First-principles data

* Cs3RbBr2I2 (R-3m): HSE06@PBE calculated energy band gap 4.84 eV
* Mo3WSe8, 2D sheet: GFN1-xTB (tight binding) calculated energy band gap 1.47 eV
* LaFeSi (101) (P4/nmm), 10.5 Å film: DFT-PBE (remark: doubtful) calculated energy band gap 0.00 eV
* GeBi2Te4 (R3m): DFT-HSE06 (remark: doubtful: the step to a band edge, which was taken from another method's bands, may not hold here) calculated energy band gap 0.44 eV; vs measured: GeBi2Te4 (R-3m): band gap 0.2 eV
* MgSn4GeO6, 2D sheet: DFT-HSE06 calculated energy band gap 3.41 eV
* Al4P3As (010) (Cm), 5.9 Å film: PBE0@PBE (remark: doubtful: the step to a band edge, which was taken from another method's bands, may not hold here) calculated energy band gap 1.69 eV
* TiW2 (0001) (P-3m1), 13.7 Å film: DFT (LDA) calculated energy band gap 0.00 eV
* Li2CrO3 (001) (C2/c), 4.7 Å film: DFT-PBE calculated energy band gap 0.72 eV